Simulation summary

r2SCAN predicts that TaFeAs [F$\bar{4}$3m] has an energy of formation of -0.37 eV per atom.

r2SCAN gives gamma-MgAgSb a volume of 24.6 Å³ per atom. Experimentally, MgAgSb (I-4c2) has a volume of 22.27 Å³/atom (diffraction).

r2SCAN gives RhAsS [P2$_1$3] a static permittivity of 20.2.

r2SCAN with spin-orbit coupling, by independent particles and with the shift to HSE06's gap predicts that Hg$_3$Ta$_2$O$_2$F$_8$ [P1] (gap: HSE06, wavelength: 589, thickness: 500) has a spread of the onset of absorption between polarisations with spin-orbit coupling of 1.71 eV, an absorption coefficient at 589 nm with spin-orbit coupling of 0.00 per μm, a limiting solar efficiency of a film 500 nm thick with spin-orbit coupling of 16.9 % and an electronic permittivity by independent particles with spin-orbit coupling of 4.51.

r2SCAN gives Y2ThH9 [Immm] an energy of formation of -0.58 eV per atom.

r2SCAN gives BaPdP [P2$_1$3] an energy of formation of -1.11 eV per atom.

r2SCAN gives Bi$_2$MgGeTe$_5$ [P3m1] a net moment of 0.00 μB per atom.

r2SCAN gives Y$_4$Sn$_3$ [I$\bar{4}$3d] a volume of 28.7 Å³ per atom.

r2SCANh gives Li2C6I [R3m] a net moment of 0.00 μB per atom.

r2SCAN gives RbIr$_4$P$_3$ [P4/mmm] an energy of formation of -0.57 eV per atom.

r2SCAN+D4 predicts that BiAuS$_2$ [Fd$\bar{3}$m] has an energy of formation of -0.10 eV per atom.

r2SCAN+U gives Li$_4$Ni$_3$FeO$_8$ [P$\bar{1}$] a density of 4.69 g/cm³ and an energy above competing phases of 21 meV/atom.